tetragonal TiAg2Cs2S4 in P42/mcm, on the r2SCAN+rVV10 structure
functional: r2SCAN0
calculated bandgap: 3.2 eV
measured: band gap 2.44 eV (optical absorption)

monoclinic Al4BaSe7 in Pc, on the r2SCAN+rVV10 structure
functional: r2SCANh
calculated bandgap: 3.5 eV